Computed values

wurtzite indium nitride (P63mc, #186) | PET-OMAD-S (machine-learned potential) | volume: 15.5 Å³ per atom [lab value: volume 15.39 Å³/atom (diffraction)]
BeSnS2 (P-4m2, #115), using the BeZnS2 cell parameters | LDA | density of states within about 0.2 eV of the Fermi level: 0.382 states/eV per atom | mean Fermi velocity: 4.977 10⁵ m/s
AuBaAs (P-6m2) | PBEsol | energy of formation: -0.94 eV per atom
rock-salt barium sulfide | PET-OMat-S+D3(BJ) (machine-learned potential) | volume: 32.6 Å³ per atom [lab value: volume 32.58 Å³/atom (diffraction)]